DFT results

TiCoSi [Pnma, No. 62] was studied in rSCAN, where its theoretical Eg equals 0.00 eV.
Within MS2, AgAlGaS3Br [Cm] (1 + 1 superlattice) (remark: doubtful: it includes the strain energy of another functional's geometry) is found to have a formation enthalpy of -0.81 eV per atom.
BaSrAt4 [P-3m1, No. 164] (2 + 2 superlattice) was studied in PET-MAD-S 1.6+D3(BJ) (machine-learned potential), where its formation enthalpy equals -1.80 eV per atom.
Within rVV10, 2H-NbS2 is found to have a theoretical Eg of 0.00 eV. Experiment gives it a band gap of 0 eV (2H, a metal, no gap).
BaCaMg4Sb4 [Cmmm, No. 65] (1 + 1 superlattice) was studied in PBE0, where its strong-absorption onset (α = 10 μm⁻¹) equals 2.518 eV, its reflectance at 589 nm equals 34.22 %, its real refractive index (589 nm) equals 3.817, its imaginary refractive index (589 nm) equals 0.092, its real refractive index (193 nm) equals 1.030 and its imaginary refractive index (193 nm) equals 2.374.
YZrCoNiAl [Pmm2, No. 25] (2 + 2 superlattice) was studied in r²SCAN, where its mass density equals 6.290 g/cm³, its mean distance to the closest neighbouring atom equals 2.565 Å, its unit cell dimension a equals 4.069 Å, its length of lattice vector b equals 5.304 Å, its lattice constant c equals 15.89 Å and its average distance from Co to its 10 nearest neighbors equals 2.718 Å.
IrRhSi2 [P21/m] (1 + 1 superlattice) was studied in SCAN (remark: doubtful: it includes the strain energy of another functional's geometry), where its formation enthalpy equals -0.82 eV per atom.
Within PET-OMat-S (machine-learned potential), Ir4Co3Ni3 [Pmmn, No. 59] (2 + 2 superlattice) is found to have a V/N of 12.4 Å³ per atom.
SrIrRhB2 [F222, No. 22] (1 + 1 superlattice) was studied in BLYP, where its near-Fermi-level density of states (DOS, window half-width ≈ 0.4 eV) equals 0.222 states/eV per atom.
YScC3N6 [P2_1/m, No. 11] (2 + 2 superlattice) was studied in LDA (remark: doubtful: it includes the strain energy of another functional's geometry), where its formation enthalpy equals -1.01 eV per atom.
3R-WS2 [R3m, No. 160] was studied in r²SCAN+D3(BJ), where its formation enthalpy equals -1.00 eV per atom. When WS2 (hexagonal, P63/mmc) is measured, the formation enthalpy is -259.4 kJ/mol (298 K).
Within r²SCAN+rVV10, MnNiSe2 [P-4m2, No. 115] is found to have a formation enthalpy of -0.25 eV per atom.
Cr4CoNiB4 [Pmmm, No. 47] (1 + 1 superlattice) was studied in r²SCAN, where its V/N equals 8.6 Å³ per atom.
Fe2Co2Al3Si [P4/mmm, No. 123] (4 + 4 superlattice) was studied in PBEsol+DMFT, where its largest persistent d-electron local moment in the paramagnet equals 0.435 μ_B, its maximum instantaneous local moment of a d shell equals 1.665 μ_B and its quasiparticle mass enhancement factor m*/mb equals 1.488.
SnPbTe2 [P-6m2, No. 187] (4 + 4 superlattice) was studied in PBEsol, where its V/N equals 32.8 Å³ per atom.
Within r²SCAN, CuAgAl2O4 [R-3m, No. 166] (1 + 1 superlattice) is found to have an electron effective mass m* of 0.78 m₀.
L12 TiPd3 [Pm-3m] was studied in RPA@r²SCAN, where its formation enthalpy equals -0.67 eV per atom. In experiments on TiPd3 (P63/mmc), the formation enthalpy is -260 kJ/mol.
Within r²SCAN, Ca2SnPbAsP [Pm, No. 6] (2 + 2 superlattice) is found to have a mass density of 5.191 g/cm³, a mean distance to the closest neighbouring atom of 2.681 Å, a unit cell dimension a of 8.485 Å, a length of lattice vector b of 4.265 Å, a lattice constant c of 9.049 Å and a conventional unit cell angle β of 90.03 °.
Within HSE06, TiWSi2O8 [Pmm2, No. 25] (2 + 2 superlattice) is found to have a maximum atom-resolved spin moment of 0.924 μ_B.
CsSbTe2 [R3m, No. 160] was studied in PBEsol+D3(BJ), where its electron effective mass m* equals 0.14 m₀.
MoIr2Ga [P4/mmm] was studied in MS-B86bl, where its near-Fermi-level density of states (DOS, window half-width ≈ 0.4 eV) equals 0.409 states/eV per atom.
Within PET-OMat-S (machine-learned potential), NaCdInS3 [Cm, No. 8] is found to have a Debye temperature derived from elastic moduli of 209.6 K.
Within r²SCAN, In2SbAs [P4/mmm] (3 + 3 superlattice) is found to have a theoretical Eg of 0.00 eV. In experiments on InAs0.50Sb0.50 (alloy, zinc blende, F-43m), the band gap is 0.11 eV (film, 5 K, magneto-infrared transmission).
Within PBEsol+SOC, HfZrO4 [Pm, No. 6] (1 + 1 superlattice) (remark: doubtful) is found to have a directionally averaged hole effective mass (harmonic mean) of 2.075 m₀.
Within HSE06, a sheet of Mn2SSe2 (two layers, turned 180°, Se over Se) is found to have a theoretical Eg of 0.00 eV.
Within PBEsol+DMFT, ZrMnCoSn [F-43m, No. 216] is found to have a largest persistent d-electron local moment in the paramagnet of 1.498 μ_B, a maximum instantaneous local moment of a d shell of 2.322 μ_B and a quasiparticle mass enhancement factor m*/mb of 2.255.
NiPt2Zn [P4/mmm] was studied in AM05, where its near-Fermi-level density of states (DOS, window half-width ≈ 0.4 eV) equals 1.022 states/eV per atom.
Within HSE06, La2MgPb [Fm-3m] is found to have a theoretical Eg of 0.00 eV.
Within PBEsol, PtCu3 [I4/mmm, No. 139] is found to have a V/N of 12.3 Å³ per atom.
BaSrGa6Al2 [Pmn21] (2 + 2 superlattice) was studied in PBEsol, where its formation enthalpy equals -0.40 eV per atom.
SnGeSe4 [P2221] (4 + 4 superlattice) was studied in GW (G0W0@r²SCAN), where its median optical transition energy equals 5.832 eV.
Within LDA, Ir2Sn2SeS [P-1, No. 2] (4 + 4 superlattice) (remark: doubtful: it includes the strain energy of another functional's geometry) is found to have a formation enthalpy of -0.46 eV per atom.